DFT results

PBEsol run on NbCu2NdBa2O8 [No. 123], Sr_Ba defect, 1 in 4 finished: unit-cell parameter a = 3.926 Å, length of lattice vector c = 11.70 Å, mean distance between the dopant and its 12 nearest neighbours = 2.879 Å, per-atom volume change ΔV/V0 = -1.150 %
r2SCAN run on Zr8GaCo3 [P422] finished: S-wave velocity of the polycrystalline material = 1.658 km/s, θD from the mean sound velocity = 210.8 K
HSE06+BSE run on orthorhombic LaScO3 [Pnma] finished: n at 589 nm including e–h interaction = 2.170; vs measured: LaScO3 (Pnma): refractive index = 2.15 (film, ellipsometry at 400 nm)
r2SCAN run on (11-20)-oriented CuAgCo2 surface [No. 160], 5.2 Å film finished: average DOS within approximately ±0.2 eV of the Fermi level = 0.600 states/eV per atom, spin polarization near EF = -44.40 %, largest on-site spin moment = 2.115 μB
LDA+U run on NiYF5 [No. 15] (remark: not the ground state) finished: net magnetic moment μ = 0.29 μ_B/atom
HISS run on Rb3LuF6 [C2/m], (010) surface, 13.1 Å film finished: electron affinity = 1.31 eV
r2SCAN+rVV10 run on BaSi2 [No. 191] finished: average DOS within approximately ±0.4 eV of the Fermi level = 0.517 states/eV per atom
AM05 run on (100)-oriented RhZnYGe2 surface [No. 119], 8.0 Å film finished: work function = 3.41 eV
PET-OMat-S (machine-learned potential) run on Al2Hg4Cu2Te3Se5 [No. 6] finished: bulk modulus B = 45 GPa
r2SCAN run on AgCo4Ta [No. 216] finished: average DOS within approximately ±0.4 eV of the Fermi level = 0.960 states/eV per atom, spin polarization near EF = -53.89 %, largest on-site spin moment = 1.582 μB
PBEsol run on Sr4SiGeF16 [No. 12] finished: V/N = 14.4 Å3/atom
r2SCAN run on Rb2Mn3Se4 [Ibam], neutral Se vacancy, 36-atom cell (remark: not the ground state) finished: net spin magnetic moment per cell = 60 μB, largest on-site spin moment = 4.554 μB